First-principles data

compound  symmetry  system  method  result  lab value
Ti2CuSb3  P-4m2  -  PBE  volume 20.0 Å³/atom  volume = 22.18 Å³/atom (diffraction)
LiYGa  P-62m  -  PBE  density 4.27 g/cm³; cohesive energy 3.23 eV/atom; states at Fermi level 0.88 per eV per atom  -
AgSbP2S6  P-31c  -  HSE06  calculated least direct gap 2.51 eV  -
TaO2F  Pnma  -  r2SCAN+rVV10  volume 12.5 Å³/atom  -
MgSiO3  Cmme  -  r2SCAN  calculated least direct gap 5.43 eV  MgSiO3 (enstatite, Pbca): band gap = 8.8 eV (300 K, normal-incidence specular reflectance)
RbAlTiO4  Imm2  -  r2SCAN  density 3.04 g/cm³; energy above competing phases 21 meV/atom; cohesive energy 5.95 eV/atom  -
LaMgAg  P-62m  -  PBE  shear modulus 14 GPa; Young's modulus 39 GPa  -
NaVMoCl6  P312  -  r2SCAN+U+rVV10  formation energy -1.55 eV/atom  -
BaThO3  Imma  -  r2SCAN  density 7.56 g/cm³; cohesive energy 6.90 eV/atom  BaThO3 (cubic perovskite, Pm-3m): density = 7.63 g/cm³ (theoretical density)
LuThNbO6  Imm2  -  DD-r2SCANH with spin-orbit coupling  calculated band gap 3.97 eV  -
RbSmPb  Pnma  -  r2SCAN  density 6.31 g/cm³  -
HfFe6P4  P-6m2  -  r2SCAN  formation energy -0.51 eV/atom  -
RbTiF4  Imma  -  r2SCAN  volume 17.8 Å³/atom  -
YTh2FeSb6  C2  -  r2SCAN  formation energy -0.78 eV/atom  -
Mn2Sc7S10  C2/m  -  r2SCAN+rVV10  volume 18.2 Å³/atom  -
K2HP3O9  P1  -  r2SCAN  formation energy -2.23 eV/atom  -
TaFeB  P-62m  spin polarisation off  PBE  density 12.51 g/cm³; cohesive energy 7.06 eV/atom; states at Fermi level 0.61 per eV per atom  -
POCl3  Cmc21  -  rev-vdW-DF2  net magnetic moment 0.00 μB/atom  -
AgCuF6  R-3  -  HSE06  calculated band gap 2.55 eV  -
Cs3InH6  R-3m  -  r2SCAN  energy above competing phases 34 meV/atom  -
SrOs2Ge2  I4/mmm  -  r2SCAN  volume 19.1 Å³/atom  -
(NS2F4)(BrF2)  P1  -  rev-vdW-DF2  net magnetic moment 0.00 μB/atom  -
Na3GdCl6  R-3  -  PBE  calculated band gap 2.91 eV  -
LiNi2CuB2  P62  -  r2SCAN  formation energy -0.22 eV/atom  -
Tl4SnSBr4  Pm  -  HSE06  calculated least direct gap 2.09 eV  -
NaMgSb  F-43m  -  r2SCAN+rVV10  density 3.40 g/cm³; energy above competing phases 69 meV/atom; cohesive energy 2.49 eV/atom  -
K3CrF6  Fm-3m  -  r2SCAN+U+rVV10  volume 16.3 Å³/atom  -
AlSi2P5  Cmc21  -  HSE06  calculated band gap 0.00 eV  -
BaFeTeO6  C2  double counting: following, kelvin: 600  PBEsol+DMFT at 600 K  magnetic ions' share of the states at the poorer edge of that gap 41 %  -
NaMn3O6  Cmcm  -  r2SCAN  calculated band gap 0.74 eV  -
ScNiAs  P63mc  -  r2SCAN  formation energy -1.06 eV/atom  -
CaPr2S4  I-42d  -  HSE06  formation energy -2.30 eV/atom  -